{"compound": "monoclinic WTeSe", "space_group": "C2/m", "system": "two-dimensional (2D) nanosheet, 2 layers thick", "method": "HSE06@PBE", "computed band gap [eV]": 1.5}
{"compound": "orthorhombic TaWMo(010) surface", "space_group": "Fmm2", "system": "9.2-Å-thick slab", "method": "PBE", "specific surface energy [J m-2]": 2.8}
{"compound": "3R-MoS2", "system": "two-dimensional (2D) nanosheet, 5 layers thick", "method": "PBE+D3(BJ)", "remark": "doubtful", "ionization potential (IP) [eV]": 5.0, "expt.": "MoS2 (2H monolayer, P63/mmc): ionisation energy = 6.02 eV (monolayer, UPS)"}
{"compound": "NiAs-type CrTe", "space_group": "P6_3/mmc", "method": "HSE06", "magnetic moment per atom [μB/atom]": 2.0, "expt.": "saturation moment per atom = 1.25 μB (0 K)"}
{"compound": "PbMgSSe", "space_group": "R3m", "system": "(11-20) surface, 6.0 Å film", "method": "PBE", "electron affinity (EA) [eV]": 3.6}
{"compound": "orthorhombic ordered MoAs0.5P0.5(100) surface", "space_group": "Pmn2_1", "system": "8.2-Å-thick slab", "method": "WC", "computed band gap [eV]": 0.0}
{"compound": "monoclinic AgAl3(010) surface", "space_group": "P2/c", "system": "11.5-Å-thick slab", "method": "LDA", "work function Φ [eV]": 4.4}
{"compound": "monoclinic NaSbTeSe", "space_group": "P2/m", "method": "PW91", "m_e* [m₀]": 0.16}
{"compound": "Li4Cd2PbSn", "space_group": "R-3m", "system": "neutral Li vacancy (14-fold site), 32-atom cell", "method": "PBE", "remark": "doubtful", "electronic density of states near the Fermi level (within about 0.4 eV) [states/eV per atom]": 0.324}
{"compound": "3C-SiC", "space_group": "F-43m", "system": "Sb substituting for Si, 1 in 16", "method": "PBE", "remark": "doubtful: it includes the strain energy of another functional's geometry", "substitution energy E_sub [eV]": 4.2}
{"compound": "cubic Co3RuSi8", "space_group": "Pm-3m", "method": "MACE-MPA-0 (machine-learned potential)", "remark": "doubtful: the cell and its end members may not have kept one structure", "E_mix (ref. CoSi2 and RuSi2, both Fm-3m) [meV/atom]": 5.954}
{"compound": "monoclinic ZrSi2N4", "space_group": "Cc", "method": "GFN1-xTB (tight binding)", "volume [Å³ per atom]": 12}